First-principles data

compound, symmetry, system, functional, remark, result, measured
Ta2VO6, P42/mnm, spins alternating (001) planes, PBEsol, -, V/N 11 A^3/atom, Ta2VO6 (P42/mnm): volume 11.05 Å³/atom (diffraction)
InAlN₂, No. 8, -, PBEsol, -, theoretical minimum vertical band gap 1.113 eV, "Al0.5In0.5N (alloy, wurtzite, P63mc): optical gap 2.56 eV (film, sputtered on sapphire, degenerate n-type 10^20-10^21 cm-3, Burstein-Moss shifted)"
Pb₃SnSe₄, No. 123, +1.6% [110] uniaxial strain, PET-OMat-S (machine-learned potential), -, V/N 30 A^3/atom, -
BaSc₂B₂O₇, No. 155, -, MACE-MPA-0 (machine-learned potential), -, ΔE_f -3.1 eV/atom, -
BaSrIrO₄, No. 107, (001) plane strained biaxially by +2.4%, vdW-DF-C09, -, D(E) averaged from about 0.2 eV below to about 0.2 eV above E_F 0.588 states/eV per atom, -
MoW3S8, Imm2, -1% biaxial strain in the (010) plane, GFN1-xTB (tight binding), -, hole effective mass m_h* harmonically averaged over directions 0.781 mₑ; E(ε) − E(0) 2.446 meV per atom; ⟨σ_∥⟩ (tension positive) -2.334 GPa, -
MgHg2ZnSe4, Pmm2, -, MACE-MPA-0 (machine-learned potential), -, Voigt–Reuss–Hill shear modulus 15.58 GPa; aggregate Young's modulus Y (VRH) 41.79 GPa; polycrystalline Poisson's ratio ν (Hill average) 0.341; polycrystalline longitudinal elastic wave velocity v_l 3.291 km/s; transverse sound velocity v_t of the polycrystalline aggregate 1.618 km/s; elastic Debye temperature θ_D 177.8 K, -
hexagonal boron nitride, -, applied [11-20]–[1-100] shear of +1.12%, rev-vdW-DF2, doubtful, hole effective mass m_h* harmonically averaged over directions 0.948 mₑ, -